EAM (force field) gives Mo (space group No. 229) a longitudinal acoustic velocity (polycrystalline average) of 6.465 km/s, a polycrystalline transverse sound velocity of 3.483 km/s and a Debye temperature from elastic wave velocities of 463.0 K. Experiment gives it a longitudinal speed of sound of 6475 m/s (293 K), a transverse speed of sound of 3.487 km/s (298 K, quasi-isotropic) and a Debye temperature of 460 K (calorimetric, low-temperature specific heat).

DFT-PBEsol predicts that NaLa2TlSe2S2 (space group No. 10) has a longitudinal acoustic velocity (polycrystalline average) of 3.592 km/s, a polycrystalline transverse sound velocity of 2.001 km/s and a Debye temperature from elastic wave velocities of 217.4 K.

DFT-PBEsol gives ZrCoPt2 (space group No. 139) a longitudinal acoustic velocity (polycrystalline average) of 4.939 km/s, a polycrystalline transverse sound velocity of 2.636 km/s and a Debye temperature from elastic wave velocities of 354.8 K.

DFT-PBEsol gives Ir4Cu3Pd (space group No. 21) a longitudinal acoustic velocity (polycrystalline average) of 5.000 km/s, a polycrystalline transverse sound velocity of 2.515 km/s and a Debye temperature from elastic wave velocities of 355.4 K.

DFT-PBEsol predicts that Fe6PdNi5 (space group No. 65) has a longitudinal acoustic velocity (polycrystalline average) of 6.140 km/s, a polycrystalline transverse sound velocity of 3.314 km/s and a Debye temperature from elastic wave velocities of 492.2 K.

DFT-PBEsol predicts that MnFe2Co8Ni (space group No. 35) (remark: doubtful) has a longitudinal acoustic velocity (polycrystalline average) of 6.239 km/s, a polycrystalline transverse sound velocity of 3.473 km/s and a Debye temperature from elastic wave velocities of 526.3 K.

DFT-PBEsol predicts that Pu2Pt (space group No. 62) has a longitudinal acoustic velocity (polycrystalline average) of 2.428 km/s, a polycrystalline transverse sound velocity of 0.878 km/s and a Debye temperature from elastic wave velocities of 104.3 K.

PET-OMat-S (machine-learned potential) gives InGaAl10N10As2 (space group No. 1) a longitudinal acoustic velocity (polycrystalline average) of 7.612 km/s, a polycrystalline transverse sound velocity of 4.249 km/s and a Debye temperature from elastic wave velocities of 602.3 K.

vdW-DF3-opt2 predicts that B1 ZnO has a longitudinal acoustic velocity (polycrystalline average) of 6.292 km/s, a polycrystalline transverse sound velocity of 3.149 km/s and a Debye temperature from elastic wave velocities of 489.9 K. Experiment gives ZnO (P63mc) a longitudinal speed of sound of 6.4 km/s (300 K), a transverse speed of sound of 2.73 km/s (303 K) and a Debye temperature of 440 K (calorimetric, adiabatic calorimetry below 20 K).

DFT-PBEsol gives Mg2HgHf3Ti3Ag3 (space group Cmm2) a longitudinal acoustic velocity (polycrystalline average) of 4.101 km/s, a polycrystalline transverse sound velocity of 2.177 km/s and a Debye temperature from elastic wave velocities of 273.1 K.

DFT-HSE06 gives NbCrB8 (space group No. 12) a longitudinal acoustic velocity (polycrystalline average) of 11.04 km/s, a polycrystalline transverse sound velocity of 6.940 km/s and a Debye temperature from elastic wave velocities of 1130 K.

DFT (LDA) gives antiperovskite Ba3SnO (space group Pm-3m) a longitudinal acoustic velocity (polycrystalline average) of 3.734 km/s, a polycrystalline transverse sound velocity of 2.187 km/s and a Debye temperature from elastic wave velocities of 231.5 K.

DFT-PBEsol predicts that Al6AsSb5 (space group C2) has a longitudinal acoustic velocity (polycrystalline average) of 4.814 km/s, a polycrystalline transverse sound velocity of 2.696 km/s and a Debye temperature from elastic wave velocities of 294.2 K.

DFT-PBEsol predicts that MnCuGa (space group P-6m2) has a longitudinal acoustic velocity (polycrystalline average) of 5.292 km/s, a polycrystalline transverse sound velocity of 2.965 km/s and a Debye temperature from elastic wave velocities of 420.6 K.

PET-MAD-S 1.6 (machine-learned potential) predicts that PdBiAs (space group P213) has a longitudinal acoustic velocity (polycrystalline average) of 3.657 km/s, a polycrystalline transverse sound velocity of 1.786 km/s and a Debye temperature from elastic wave velocities of 213.1 K.

DFT-PBEsol gives Ni7Zn3 (space group No. 12) a longitudinal acoustic velocity (polycrystalline average) of 5.687 km/s, a polycrystalline transverse sound velocity of 2.892 km/s and a Debye temperature from elastic wave velocities of 433.8 K.

PET-MAD-S 1.6+D3(BJ) (machine-learned potential) gives In2Al3GaN6 (space group No. 6) a longitudinal acoustic velocity (polycrystalline average) of 7.630 km/s, a polycrystalline transverse sound velocity of 4.255 km/s and a Debye temperature from elastic wave velocities of 615.9 K.

DFT-PBEsol predicts that V2ZnHg3Ga2 (space group No. 69) has a longitudinal acoustic velocity (polycrystalline average) of 4.062 km/s, a polycrystalline transverse sound velocity of 2.099 km/s and a Debye temperature from elastic wave velocities of 275.5 K.

PET-MAD-S 1.6 (machine-learned potential) predicts that Al2Ga4NP3As2 (space group No. 6) has a longitudinal acoustic velocity (polycrystalline average) of 5.882 km/s, a polycrystalline transverse sound velocity of 3.343 km/s and a Debye temperature from elastic wave velocities of 412.1 K.

DFT-r2SCAN gives K2PdH6 (space group No. 225) a longitudinal acoustic velocity (polycrystalline average) of 3.578 km/s, a polycrystalline transverse sound velocity of 2.029 km/s and a Debye temperature from elastic wave velocities of 272.7 K.

DFT-r2SCAN predicts that NbCoPb (space group No. 216) has a longitudinal acoustic velocity (polycrystalline average) of 4.748 km/s, a polycrystalline transverse sound velocity of 2.486 km/s and a Debye temperature from elastic wave velocities of 315.0 K.

HISS predicts that Be6Mn8Si6O24SeS (space group No. 195) (remark: not the ground state) has a longitudinal acoustic velocity (polycrystalline average) of 7.634 km/s, a polycrystalline transverse sound velocity of 3.882 km/s and a Debye temperature from elastic wave velocities of 559.1 K.

MACE-MPA-0 (machine-learned potential) gives Ga3AlSb3As (space group No. 38) a longitudinal acoustic velocity (polycrystalline average) of 4.159 km/s, a polycrystalline transverse sound velocity of 2.293 km/s and a Debye temperature from elastic wave velocities of 249.4 K.

DFT-HSE06 predicts that spinel MgGa2O4 has a longitudinal acoustic velocity (polycrystalline average) of 7.633 km/s, a polycrystalline transverse sound velocity of 4.065 km/s and a Debye temperature from elastic wave velocities of 619.9 K.

PET-OMAD-S (machine-learned potential) gives TiAuAl (space group No. 216) a longitudinal acoustic velocity (polycrystalline average) of 5.189 km/s, a polycrystalline transverse sound velocity of 2.817 km/s and a Debye temperature from elastic wave velocities of 354.4 K.

DFT-PBEsol predicts that CoCu2 (space group P2/m) has a longitudinal acoustic velocity (polycrystalline average) of 5.458 km/s, a polycrystalline transverse sound velocity of 2.722 km/s and a Debye temperature from elastic wave velocities of 408.3 K.

MACE-MPA-0 (machine-learned potential) gives Ta2Co6B (space group No. 225) a longitudinal acoustic velocity (polycrystalline average) of 5.813 km/s, a polycrystalline transverse sound velocity of 3.146 km/s and a Debye temperature from elastic wave velocities of 464.9 K.

PET-MAD-S 1.6 (machine-learned potential) predicts that Mg6Bi2N (space group No. 225) has a longitudinal acoustic velocity (polycrystalline average) of 3.917 km/s, a polycrystalline transverse sound velocity of 2.030 km/s and a Debye temperature from elastic wave velocities of 247.5 K.

DFT-PBEsol gives Na2ScSbSe3S (space group Pm) a longitudinal acoustic velocity (polycrystalline average) of 4.334 km/s, a polycrystalline transverse sound velocity of 2.521 km/s and a Debye temperature from elastic wave velocities of 291.7 K.

DFT-PBEsol gives Cu8LiZn5 (space group No. 12) a longitudinal acoustic velocity (polycrystalline average) of 4.735 km/s, a polycrystalline transverse sound velocity of 2.268 km/s and a Debye temperature from elastic wave velocities of 331.1 K.

DFT-PBEsol gives TiMnSb (space group No. 62) a longitudinal acoustic velocity (polycrystalline average) of 5.060 km/s, a polycrystalline transverse sound velocity of 2.589 km/s and a Debye temperature from elastic wave velocities of 338.8 K.

DFT-PBEsol predicts that Zr2TaFe (space group P4mm) has a longitudinal acoustic velocity (polycrystalline average) of 4.509 km/s, a polycrystalline transverse sound velocity of 2.157 km/s and a Debye temperature from elastic wave velocities of 276.8 K.